Compound; Symmetry; Theory; Remark; Volume [Å³/atom]; expt.
hcp Ni; -; CHGNet 0.3.0 (machine-learned potential); -; 10.7; Ni (Fm-3m): volume = 10.94 Å³/atom (293 K, diffraction)
SrAg2InGa; Imm2; PET-OMat-S (machine-learned potential); -; 24.3; -
WNi2Cu; P4/mmm; DFT (PBEsol); -; 11.9; -
CuAlSeTe; Cc; HSE06 hybrid DFT; -; 24.7; -
BiSb3Te6; Pm; PET-OMat-S+D3(BJ) (machine-learned potential); -; 32.4; -
CoAl3; P-3m1; r2SCAN meta-GGA; -; 14.0; -
Ba4SrAu5; P4/mmm; PET-MAD-S 1.6 (machine-learned potential); -; 30.7; -
TiO2-II; -; r2SCAN meta-GGA; -; 10.2; TiO2 (P42/mnm): volume = 10.41 Å³/atom (diffraction)
Cs2KCrBr6; Fm-3m; r2SCAN meta-GGA; -; 35.7; -
TlPbBr3; Cmcm; HSE06 hybrid DFT; -; 36.2; -
TaNb5C3Se6; Cm; HSE06+D3(BJ); -; 16.1; -
Cs2BrClF12; R-3; SevenNet-0 (machine-learned potential); -; 18.2; -
PbZn3SSe3; Pmm2; BLYP; -; 27.3; -
BaMg2Sb2; P-3m1; r2SCAN meta-GGA; -; 32.6; volume = 31.92 Å³/atom (diffraction)
FeTeO3F; P21/c; r2SCAN meta-GGA; not the ground state; 13.4; volume = 13.11 Å³/atom (293 K, diffraction)
LaYCd6; P4/mmm; r2SCAN meta-GGA; -; 23.8; -
SrTe; P63/mmc; DFT (PBEsol); -; 36.6; -
Ti3CoS6; R-3; SevenNet-0 (machine-learned potential); -; 16.6; -
In4GaP5; I-4m2; DFT (PBEsol); -; 24.3; -
EuOBr; P4/nmm; DFT (PBEsol); -; 20.3; volume = 20.57 Å³/atom (diffraction)
Hf2TaTe6; C2/m; rev-vdW-DF2; -; 29.4; -
TiCu4; Pnma; r2SCAN+D3(BJ); -; 12.0; -
Mg2AgAlS4; I-42m; DFT (PBEsol); -; 21.6; -
BaMg6Au4; P-6m2; DFT (PBEsol); -; 21.2; -